Simulation summary

luberoite (Pt₅Se₄) | r2SCAN+rVV10 | ΔEf -0.36 eV/atom [measured: formation enthalpy -265.4 kJ/mol, or -0.3056 eV/atom (298 K)]
CdMoTeO6 in P-421m | BLYP | computed bandgap energy 3.25 eV [measured: band gap 3.59 eV (tetragonal)]
rutile zinc difluoride in P4₂/mnm, no. 136 | optB86b-vdW | volume 11.8 Å3/atom [measured: volume 11.56 Å³/atom (diffraction)]
Li2SO4·H2O in P21 | vdW-DF2 | ΔEf -1.69 eV/atom [measured: formation enthalpy -411.57 kcal/mol for Li2SO4(H2O) (298 K)]
delta-TaN in Fm-3m | SCAN | volume 10.5 Å3/atom [measured: TaN (P6/mmm): volume 11.31 Å³/atom (diffraction)]
GdPd3 in Pm-3m | r2SCAN+D4 | a 4.102 Å [measured: a = 4.092 Å (cubic AuCu3 type, 300 K, powder X-ray diffraction)]
manganese metagermanate in Pbca, no. 61 | BEEF-vdW (remark: in its own antiferromagnetic order) | net spin moment 0.00 μ_B/atom
perovskite terbium scandate | BEEF-vdW | volume 12.7 Å3/atom [measured: volume 12.39 Å³/atom (diffraction)]
indium vanadate-III | PBEsol | bulk modulus K 82 GPa [measured: bulk modulus 69 GPa (CrVO4-type)]
delta′-LiAl₃ in Pm3̄m, no. 221 | PBE+D3 | volume 15.6 Å3/atom
Ti₅Ge₃ in P6₃/mcm, no. 193 | r2SCAN | volume 16.0 Å3/atom [measured: volume 16.06 Å³/atom (diffraction)]
HgCr2S4 in Fd-3m | optB86b-vdW | ΔEf -0.61 eV/atom
Sr5Nb4O15 in P-3c1 | PBE0 | computed bandgap energy 5.23 eV [measured: optical gap 4.04 eV (at an unstated temperature, from the onset of diffuse reflectance, on a powder)]
1:2 ordered perovskite barium magnesium tantalate, at the r2SCAN geometry | HLE17 | computed bandgap energy 3.59 eV
BaHgS₂ in Pmc2₁, no. 26, at the r2SCAN+rVV10 geometry | HSE06 | computed bandgap energy 1.98 eV
boron carbide in Cm, no. 8 | r2SCAN | speed of sound for longitudinal waves 14.4 km s⁻¹ | shear wave velocity 9.14 km s⁻¹ | θD 1542 K [measured: B4C (R-3m): longitudinal speed of sound 14.14 km/s (polycrystal, ultrasonic), transverse speed of sound 8.87 km/s (ceramic, ultrasonic), Debye temperature 1370 K (calorimetric)]
sodium trititanate in P2₁/m, no. 11 | PBEsol | a 8.550 Å | b lattice parameter 3.783 Å | unit cell dimension c 9.105 Å | β 101.73 deg
rock-salt zirconium monocarbide | SCAN | computed bandgap energy 0.00 eV
chalcopyrite zinc germanium arsenide | LDA | ΔEf -0.13 eV/atom [measured: formation enthalpy -73.2 kJ/mol]
H4B2O4 in P21/c | r2SCAN | atomization energy per atom 4.73 eV/atom
TiFe in Pm-3m | rVV10 | a 2.964 Å [measured: a = 2.976 Å (superlattice lines not definitely detectable, X-ray diffraction)]
LiZnN in F-43m | revPBE | volume 10.2 Å3/atom [measured: volume 9.67 Å³/atom (diffraction)]
hardystonite (Ca₂ZnSi₂O₇) | r2SCAN+D3 | volume 12.5 Å3/atom [measured: volume 12.80 Å³/atom (diffraction)]
LuLF in I4₁/a, no. 88 | HSEsol | computed direct band gap 10.06 eV [measured: band gap 11.0 eV (scheelite)]